orthorhombic BaPdSe₂ (space group Cmcm) | r²SCAN | volume: 28.8 Å³/atom
monoclinic PdAlF₇ (space group P2₁/c) | r²SCAN+rVV10 | volume: 11.2 Å³/atom
tetragonal Na₃NbO₄ (trisodium niobate) (space group P4₁22) | r²SCAN | volume: 12.0 Å³/atom [experiment: Na3NbO4 (C2/m): volume 12.25 Å³/atom (300 K, diffraction)]
Lu2SeS2 (space group C2/c) | r²SCAN+rVV10 | volume: 24.5 Å³/atom
LiMnPO4 (space group Imma) | r²SCAN+U | volume: 9.6 Å³/atom [experiment: LiMnPO4 (Pnma): volume 10.81 Å³/atom (diffraction)]
tetragonal HfCoAuZn (space group I4̄m2) | r²SCAN | volume: 15.8 Å³/atom
tetragonal Ba₂CuRuO₆ (space group P4/mmm) | r²SCAN | volume: 13.1 Å³/atom
triclinic Cs₈Zr₄Ti₆Si₆O₃₅Te (space group P1) | r²SCAN | volume: 17.4 Å³/atom
monoclinic Tl₂OsO₅ (space group P2₁/c) | r²SCAN | volume: 17.4 Å³/atom
monoclinic LiSr₂Mg₂ScN₄ (space group P2₁/m) | r²SCAN | volume: 14.5 Å³/atom
paramontroseite vanadium(IV) oxide (space group Pnma) | r²SCAN | volume: 10.7 Å³/atom [experiment: volume 11.21 Å³/atom (diffraction)]
rhombohedral Mg₂ScAl₅Te₅S₆ (space group R3̄m) | HSE06+D3 | volume: 24.5 Å³/atom
hexagonal Ti₂Ta₃W₂N₈ (space group P6̄m2) | r²SCAN | volume: 10.1 Å³/atom
trigonal Ca₉Sc₂O₁₂ (space group P3̄m1) | HSE06 | volume: 13.8 Å³/atom
triclinic CsCu₃Co₄Mn₂O₁₂ (space group P1̄) | r²SCAN+U | volume: 12.2 Å³/atom
monoclinic Ni₁₂GaTe₂₀Cl₃ (space group C2/m) | r²SCAN+rVV10 | volume: 23.8 Å³/atom
MnFe3Co4 (space group R-3m) | r²SCAN | volume: 11.5 Å³/atom
monoclinic Bi₂Sb₄O₁₃ (space group C2/c) | r²SCAN | volume: 12.6 Å³/atom
hexagonal ZrNi₅ (space group P6/mmm) | r²SCAN | volume: 12.5 Å³/atom
bismite (bismuth trioxide) | r²SCAN+U | volume: 16.7 Å³/atom [experiment: volume 16.51 Å³/atom (diffraction)]
Ca3Cd2As2Se2 (space group Pnnm) | r²SCAN | volume: 26.2 Å³/atom
Y2Sn3Te6 (space group C2/m) | r²SCAN+rVV10 | volume: 33.9 Å³/atom
rhombohedral ordered Sr₀.₅Ca₀.₅S (space group R3̄m) | r²SCAN | volume: 25.3 Å³/atom
tetragonal AgAlSi₂As₄ (space group I4̄) | HSE06+D3 | volume: 21.4 Å³/atom